Computed values

When a (110)-oriented surface of sphalerite-type CdTe (9.1 Å thick) is calculated with DFT (LDA), the electron affinity is 4.0 eV. When CdTe (F-43m) is measured, the electron affinity is 4.28 eV.
We ran DFT-PBE on a nanosheet of SnCrTe₃ and found that its electron affinity is 4.6 eV.
We ran RPBE on a nanosheet of ordered W₀.₅Mo₀.₅O₃ in Pmc2₁ (2 layers thick) (remark: doubtful) and found that its electron affinity is 7.9 eV.
We ran DFT-PBEsol on the (001) surface of Ruddlesden-Popper Sr2TiO4 in I4/mmm (6.3 Å film) and found that its electron affinity is 2.1 eV.